Simulation summary

Task: estimate the HSE06@PBE result for fluorite SiO2.
Answer: calculated smallest valence-to-conduction band gap at the same k-point 3.598 eV
As measured, SiO2 (P42/mnm) has an optical gap of 8.75 eV (single crystal, 290 K, optical absorption threshold).

Q: What does HSEsol give for a 2D sheet of CuF2?
A: The ionization potential is 9.92 eV.

Task: estimate the PBE result for RbAu (space group Pm-3m) (biaxial ε∥ = +1.5%, (001) plane).
Answer: average electronic part of the relative permittivity 5.164

Q: What does PBEsol give for CuFe7C2 (space group P4/mmm)?
A: The net magnetic moment μ is 1.34 μB/atom.

Q: What does SevenNet-0+D3(BJ) (machine-learned potential) give for In2GaAlO6 (space group R3) (biaxial ε∥ = +4.5%, (10-10) plane)?
A: The volume is 11.6 Å^3/atom.

Task: estimate the PBEsol result for CsCuO (space group Cmcm).
Answer: lattice constant a 5.910 Å, c lattice constant 4.967 Å, crystallographic density Dx 4.621 g/cm3 and average nearest-neighbor distance ⟨dNN⟩ 2.219 Å
When it is measured, a = 5.899, b = 10.238, c = 5.086 Å (diffraction, on the paper's own axes).

Q: What does PBE give for InGaN2 (space group P3m1) ((0001) biaxial strain, ε∥ = +2%, ε⊥ = 0) (remark: doubtful: the gap is so narrow that the bands may be crossed or inverted)?
A: The calculated smallest valence-to-conduction band gap at the same k-point is 0.108 eV.
In the lab, In0.5Ga0.5N (alloy, wurtzite, P63mc) shows a band gap of 1.75 eV (film, 295 K, optical absorption).

Q: What does PBEsol give for SiC (space group P3m1)?
A: The DOS within ~0.4 eV of EF is 0.117 states/eV per atom.